Calculated properties

MnBeSe<sub>2</sub> in I-42d | GGA-PBEsol (remark: not the ground state) | largest on-site spin moment 4.165 Bohr magnetons
Sm<sub>2</sub>O<sub>2</sub>Se in P-3m1 | PBEsol+SOC | largest on-site spin moment 5.018 Bohr magnetons | maximum on-site orbital magnetic moment (absolute value) 1.991 Bohr magnetons
SrMnGa<sub>3</sub> in Pm-3m | HSE | largest on-site spin moment 3.217 Bohr magnetons
V5S8 in C2/m, +0.5% biaxial strain in the (100) plane | r²SCAN | largest on-site spin moment 1.962 Bohr magnetons | E<sub>strained</sub> − E<sub>unstrained</sub> 0.407 meV atom⁻¹ | average in-plane stress (tensile positive) 0.840 GPa [expt.: unstrained V5S8 (C2/m): ordered moment = 1.5 μB (for V, neutron diffraction)]